LDA (VWN) run on TiNiC (P-62m) finished: electronic density of states near the Fermi level (within about 0.2 eV) = 0.400 states/eV per atom
DFT-r2SCAN run on NaGaPbO4 (I-4) finished: calculated lowest direct bandgap = 1.727 eV
DFT-HSE06 run on alpha-MgSO4 finished: calculated energy band gap = 7.71 eV
DFT-PBEsol run on rhombohedral ordered Ge0.8Sn0.2 (R3m) finished: electronic density of states near the Fermi level (within about 0.2 eV) = 0.059 states/eV per atom
rMS-RPBEl run on monoclinic SrTa2S4O2 (C2) finished: hole eff. mass (directional harmonic avg.) = 1.291 m0
DFT-PBEsol run on monoclinic K2CaSn2S4 (C2/m), +3.6% biaxial strain in the (100) plane finished: volume per atom = 30.6 A^3/atom
DFT-r2SCAN run on hexagonal AuCd5 (P-62m), on the lattice of AuAg5 finished: out-of-plane (c-axis) ρλ product = 9.082 10⁻¹⁶ Ω m²
DFT-r2SCAN run on rhombohedral KTlSr2Br6 (R3) finished: formation energy per atom = -2.14 eV per atom
DFT-r2SCAN run on rhombohedral AuCuF6 (R-3) finished: a-axis length = 5.327 angstrom, c-axis length = 13.70 angstrom, crystallographic density Dx = 5.543 g/cm^3, average nearest-neighbor distance = 1.950 angstrom
MVS run on orthorhombic BaSi2 (Pnma) finished: calculated lowest direct bandgap = 1.290 eV; vs measured: BaSi2 (Pnma): smallest direct gap 1.39 eV (film, 500 nm, 295 K, direct absorption edge from photocurrent spectrum)
DFT-HSE06 run on trigonal Ta2NbV2N5 (P3m1) finished: calculated energy band gap = 0.00 eV
r²SCAN+D3(BJ) run on 4H-SnS2 (P63mc), at 3 GPa finished: a-axis length = 3.620 angstrom, c-axis length = 11.25 angstrom, crystallographic density Dx = 4.754 g/cm^3, average nearest-neighbor distance = 2.550 angstrom, shortest bond length from Sn to its first coordination sphere = 2.549 angstrom, longest Sn bond length in the first coordination shell = 2.552 angstrom; vs measured: SnS2 (berndtite-4H, P63mc) at ambient pressure: a = 3.65, c = 11.8 Å; SnS2 (hexagonal, P-3m1) at ambient pressure: density 4.5 g/cm³
r²SCAN+D3(BJ) run on rhombohedral HgSnCl6 (R-3) finished: calculated energy band gap = 1.83 eV
DFT-r2SCAN run on monoclinic CSi4 (C2/m) finished: calculated energy band gap = 0.00 eV; vs measured: Si0.8C0.2 (alloy, amorphous): band gap 2.0 eV (film, plasma-deposited from SiH4 and C2H4)
DFT-PBEsol run on rhombohedral YCd (R-3m) finished: elastic stiffness coefficient c33 = 126.8 GPa, elastic stiffness coefficient c44 = 26.30 GPa, maximum zone-centre phonon frequency ω_max of the modelled cell = 140.8 cm-1, isotropic Poisson ratio (VRH) = 0.298, speed of sound (longitudinal, polycrystalline) = 3.966 km s⁻¹, polycrystalline shear wave velocity = 2.128 km s⁻¹
DFT (LDA) run on tetragonal BeCdSi2P4 (I-4), on the lattice of BeZnSi2P4 finished: calculated lowest direct bandgap = 1.282 eV
DFT-PBEsol run on rhombohedral BaZnNiGa (R3m) finished: lowest optical phonon frequency at Γ (imaginary shown as negative) = 55.41 cm-1, phonon-limited in-plane resistivity ρab at 300 K = 24.75 uOhm cm, 300 K lattice-scattering resistivity along c = 95.14 uOhm cm, λ = 0.467, electron mean free path λ (300 K) = 5.195 nm
PET-OMat-S (machine-learned potential) run on Ga4P2AsSb (P3m1) (remark: without LO-TO splitting) finished: ω_max(Γ) = 342 cm-1
vdW-DF-cx run on cubic Sr3CaAu (Pm-3m) finished: electronic density of states near the Fermi level (within about 0.2 eV) = 0.524 states/eV per atom, Voigt–Reuss–Hill shear modulus = 11.59 GPa, Hill-averaged Young's modulus = 30.41 GPa, elastic stiffness coefficient c11 = 53.26 GPa, elastic stiffness coefficient c12 = 13.85 GPa, elastic stiffness coefficient c44 = 8.00 GPa
DFT-r2SCAN run on Cs5AuO2Se (P4/mmm) finished: one-third of the trace of the high-frequency dielectric tensor = 3.370, isotropically averaged refractive index n(λ → ∞) = 1.836
DFT-HSE06 run on monoclinic W2Ta3 (C2/m), on the lattice of Nb2Ta3 finished: electronic density of states near the Fermi level (within about 0.2 eV) = 0.727 states/eV per atom
DFT-r2SCAN run on tetragonal Ce4Mn4SiGe3 (I4mm), at 5 GPa finished: calculated energy band gap = 0.00 eV
r²SCAN+D3(BJ) run on HfSeTe (P3m1) finished: a-axis length = 3.854 angstrom, c-axis length = 19.55 angstrom, crystallographic density Dx = 7.626 g/cm^3, average nearest-neighbor distance = 2.762 angstrom, shortest bond length from Hf to its first coordination sphere = 2.667 angstrom, longest Hf bond length in the first coordination shell = 2.880 angstrom
DFT-HSE06 run on trigonal LaCuS2 (P3m1) finished: lowest optical phonon frequency at Γ (imaginary shown as negative) = 43.99 cm-1